Computed values

Mo2STe3 (P-6m2), neutral S interstitial, 48-atom cell / GAM (remark: doubtful) / cell spin magnetic moment: 0.367 μ_B / maximum site-projected spin moment: 0.112 μ_B
BiTe2 (C2/m), neutral Bi-on-Te antisite (site 4 of 4), 36-atom cell / HSE06+D3(BJ) / computed largest spacing between adjacent energy levels near the Fermi level: 0.552 eV / computed occupied-unoccupied gap: 0.000 eV
HgLiFrSe2 (I-4m2, #119) / PBEsol / CBM effective mass: 0.11 m₀
(110)-oriented Sc3CP surface (Cmcm, #63), 13.3 Å thick / HSE03 / computed band gap: 0.00 eV
BiAgCuO4 (P-1, #2) / HSE03 / maximum site-projected spin moment: 0.671 μ_B
Bi3SbO6 (Pc) / r2SCAN (remark: doubtful: it includes the strain energy of another functional's geometry) / formation enthalpy: -1.33 eV/atom
NbPd (P4/mmm), (110) surface, 7.9 Å film / PET-MAD-S 1.6 (machine-learned potential) / γ_surf: 2.54 J m⁻²
chalcopyrite magnesium germanium phosphide, point defect Se_Mg, 1-in-8 replacement / PBEsol / substitution energy E_sub: 2.38 eV
SnPb3Se2Te2 (Cm, #8) / PBEsol / softest optical mode frequency at q = 0 (negative if unstable): 31.04 1/cm
(0001)-oriented CrSi2-type niobium digermanide surface, 6.8 Å thick / HSE06 (remark: doubtful: it includes the strain energy of another functional's geometry) / γ_surf: 2.09 J m⁻²
MnNiCa3O6 (R-3c, #167) / HSE06 (remark: not the ground state) / maximum site-projected spin moment: 2.902 μ_B / median energy of optical excitations: 9.464 eV [experimental value: ordered moment 2.2 μB (for Mn, neutron powder diffraction)]
(11-20)-oriented NiPt2Si4 surface (R-3m, #166), 7.5 Å thick / r2SCAN / mean nearest-neighbor separation: 2.306 Å / height difference between the highest and lowest nuclei in the film: 6.013 Å / minimum atomic pair distance r_min: 2.241 Å
Fr2AgInCl6 (Fm-3m), Mg substituting for In, 1 in 4 / PBEsol (remark: doubtful: the moment doesn't fit the electron count, so bands are partly filled on this k-mesh) / cell spin magnetic moment: 0.675 μ_B / maximum site-projected spin moment: 0.076 μ_B
(010)-oriented Al4Ni2Ru3Nb surface (Amm2, #38), 6.3 Å thick / r2SCAN-L / computed band gap: 0.00 eV
K4Ag2SbBi (Amm2) / PBEsol / orientationally averaged effective hole mass (harmonic average): 1.327 m₀ / polycrystalline shear modulus in the Voigt-Reuss-Hill approximation: 9.45 GPa / Hill-averaged Young's modulus: 24.26 GPa / frequency of the highest optical mode at Γ in the computed cell: 187.6 1/cm / polycrystalline Poisson's ratio ν (Hill average): 0.284 / isotropic aggregate V_P: 2.691 km s⁻¹
(100)-oriented Ni5Rh4 surface (I4/mmm, #139), 15.5 Å thick / HSE06 (remark: doubtful: the cells may be in different spin or electronic states, so their differences needn't come from the stated change) / DOS within ~0.2 eV of E_F: 0.320 states/eV per atom / spin polarization near the Fermi level: -29.13 %